Calculated properties

| Formula | Symmetry | Case | Method | Remark | V/N [A^3/atom] | lab value |
|---|---|---|---|---|---|---|
| ordered In0.5Al0.5As0.75Sb0.25 | Pm | - | TPSS | - | 27.7 | - |
| ordered In0.5Al0.5GaO3 | Cm | +3.6% uniaxial strain along [100] | SevenNet-l3i5 (machine-learned potential) | - | 11.2 | - |
| CoAg | R-3m | - | r2SCAN meta-GGA | - | 14.4 | - |
| ordered HgS0.875Se0.125 | P3m1 | - | Stillinger-Weber (force field) | - | 25.5 | - |
| CuAu-ordered GaAlN2 | P-4m2 | - | PBE+D3(BJ) | - | 11.0 | - |
| RbAuC2N2 | R-3 | +1.6% biaxial strain in the (0001) plane | revPBE | - | 29.9 | unstrained RbAuC2N2 (C2/c): volume = 22.07 Å³/atom (diffraction) |
| cubic cesium lead bromide | Pm-3m | +1% uniaxial strain along [110] | DFT (PBEsol) | - | 40.8 | unstrained CsPbBr3 (Pm-3m): volume = 40.45 Å³/atom (diffraction) |
| potassium tantalate (KTaO3) | Amm2 | - | DFT-LDA | - | 12.3 | KTaO3 (Pm-3m): volume = 12.69 Å³/atom (298 K, diffraction) |
| alpha-tin | Fd-3m | at 1.5 GPa | MACE-MPA-0 (machine-learned potential) | - | 34.5 | Sn (Fd-3m) at ambient pressure: volume = 34.19 Å³/atom (diffraction) |
| gamma-tungsten trioxide | - | +0.8% uniaxial strain along [001] | DFT (PBE) | doubtful: the cells may differ in a second way, such as a distortion that only some of them made, so their differences needn't come from the stated change | 14.4 | unstrained WO3 (P21/c): volume = 13.22 Å³/atom (diffraction) |
| La2YAl3O9 | Cmmm | -1.6% biaxial strain in the (001) plane | MACE-MPA-0 (machine-learned potential) | - | 10.6 | - |
| Co2Ni3Si10 | R-3m | +1% uniaxial strain along [0001] | DFT (PBEsol) | - | 12.8 | - |
| NiAg2Cu4 | I4mm | -4.5% biaxial strain in the (001) plane | PET-OMat-S (machine-learned potential) | - | 13.2 | - |
| selenium (Se) | P3121 | -2% biaxial strain in the (0001) plane | DFT-LDA | - | 22.2 | unstrained Se (P3221): volume = 27.10 Å³/atom (diffraction) |
| boron arsenide (BAs) | P63/mmc | - | r2SCAN+rVV10 | - | 18.4 | BAs (F-43m): volume = 13.63 Å³/atom (diffraction) |
| YLuAl2O6 | P21/c | - | r2SCAN meta-GGA | - | 12.0 | - |
| Y2Ni2BiSb | R3m | - | PET-OMat-S (machine-learned potential) | - | 22.0 | - |
| GaB3P4 | Amm2 | Imm2 order | PET-OMat-S (machine-learned potential) | - | 13.9 | - |
| L11 CoPt | - | - | SevenNet-0 (machine-learned potential) | - | 13.7 | CoPt (P4/mmm): volume = 13.34 Å³/atom (diffraction) |
| rutile-type nickel fluoride | - | - | PBE+U | - | 11.3 | volume = 11.11 Å³/atom (diffraction) |
| Ba3HfSn2S9 | Cmmm | - | r2SCAN meta-GGA | - | 25.3 | - |
| ordered TaS0.5Se1.5 | R3m | -1.5% biaxial strain in the (0001) plane | PBE+D3(BJ) | - | 20.1 | - |
| Sc3AlGaN5 | Imm2 | - | DFT (PBE) | - | 10.6 | - |
| WC-type MoN | P-6m2 | +2.4% biaxial strain in the (0001) plane | PET-MAD-S 1.6 (machine-learned potential) | - | 10.4 | unstrained MoN (P63mc): volume = 10.01 Å³/atom (diffraction) |
| calcium selenogallate (CaGa2Se4) | I-4 | - | PET-OMAD-S (machine-learned potential) | - | 25.4 | CaGa2Se4 (Fddd): volume = 25.00 Å³/atom (diffraction) |
| PbSnO2Te | I4mm | - | r2SCAN+rVV10 | - | 19.5 | - |
| Pt2NiCu9 | P4/mmm | -3% biaxial strain in the (110) plane | r2SCAN meta-GGA | - | 11.8 | - |
| TiTaNiAl9 | Fmm2 | - | PET-OMat-S (machine-learned potential) | - | 15.5 | - |
| CrZn13 | C2/m | - | DFT (PBEsol) | - | 14.2 | - |
| K2TaNbO6 | P4/mmm | - | DFT-LDA | - | 12.3 | - |
| Ge2TeS | P4/mmm | - | DFT (PBE) | - | 23.8 | - |
| ordered Mg0.5Zn0.5S0.75Se0.25 | P3m1 | +2.4% biaxial strain in the (10-10) plane | BLYP+D3 | - | 22.9 | - |